First-principles data

r2SCAN+rVV10 run on NaSc2O2(PO4) [P-1], no spin finished: volume per atom = 11 Å^3/atom
r²SCAN run on Be2B2O5 [C2] finished: heat of formation = -2.6 eV/atom
r²SCAN run on Zn2Ru2O5 [Cmc21] finished: volume per atom = 11 Å^3/atom
r²SCAN run on Sc2NiCu [Amm2] finished: heat of formation = -0.3 eV/atom
r2SCAN+rVV10 run on In2RuMoSe6 [P1] finished: volume per atom = 24 Å^3/atom
r²SCAN run on Sr2IrO3 [Immm] finished: heat of formation = -2.2 eV/atom
r²SCAN run on Lu3MgZrN5 [Cm] finished: theoretical band-gap energy = 0.6 eV
r2SCAN+rVV10 run on ScNiZn3Bi4 [P3] finished: magnetization M = 0.0 Bohr magnetons per atom
r²SCAN run on ScNi3B [Pm-3m] finished: density = 6.59 g/cm³, formation energy with respect to competing phases = 114 meV/atom, cohesive energy per atom = 5.24 eV/atom, D(E_F) = 0.73 per eV per atom
r2SCAN+rVV10 run on Mg3SiPN5 [P21/c] finished: density = 3.14 g/cm³, formation energy with respect to competing phases = 15 meV/atom, cohesive energy per atom = 5.04 eV/atom
r2SCAN+U run on CdGe2VO6 [R3] finished: heat of formation = -1.9 eV/atom
r²SCAN run on orthorhombic SrIrO3 finished: heat of formation = -1.8 eV/atom
r²SCAN run on lanthanum aluminium oxide [C2/c] finished: magnetization M = 0.0 Bohr magnetons per atom
r²SCAN run on Fe2(P2O7)Cl2 [P-3] finished: volume per atom = 22 Å^3/atom
r²SCAN run on LiAg2F6 [P3] finished: density = 4.76 g/cm³, formation energy with respect to competing phases = 55 meV/atom, cohesive energy per atom = 3.05 eV/atom
HSE run on BN [Amm2] finished: theoretical smallest direct band-gap energy E_g,dir = 2.91 eV; vs measured: BN (hexagonal (layered), P63/mmc): smallest direct gap 6.42 eV (film, 300 K, photocurrent excitation spectroscopy)
r2SCAN+U run on perovskite YTiO3 [Pnma] finished: volume per atom = 12 Å^3/atom; vs measured: volume 11.47 Å³/atom (127 K, diffraction)
r²SCAN run on TaW2N5 [I4mm] finished: volume per atom = 11 Å^3/atom
r²SCAN run on Mn3PdGa8 [P4/mmm] finished: bulk modulus B_0 = 86 GPa
r2SCAN+rVV10 run on Cs2HgS2 [C2/m] finished: density = 4.23 g/cm³, formation energy with respect to competing phases = 30 meV/atom, cohesive energy per atom = 2.71 eV/atom
r²SCAN run on Ta6Mo12Ga5AlB24 [P-62m] finished: magnetization M = 0.0 Bohr magnetons per atom
r2SCAN+rVV10 run on AgNbS2 [P-6m2] finished: density = 5.83 g/cm³, cohesive energy per atom = 4.97 eV/atom, D(E_F) = 0.096 per eV per atom
the RPA on formation and cohesion (on r2SCAN's orbitals) run on burnt lime finished: formation energy from exact exchange plus RPA correlation (EXX+RPA) = -3.24 eV/atom, cohesive energy E_coh from ACFDT-RPA = 5.24 eV/atom; vs measured: formation enthalpy -635.5 kJ/mol (cubic, 293 K), cohesive energy 254 kcal/mol
HSE run on Ba3PbSe4 [Pm-3m] finished: theoretical smallest direct band-gap energy E_g,dir = 2.09 eV, theoretical E_gap with SO coupling = 0.95 eV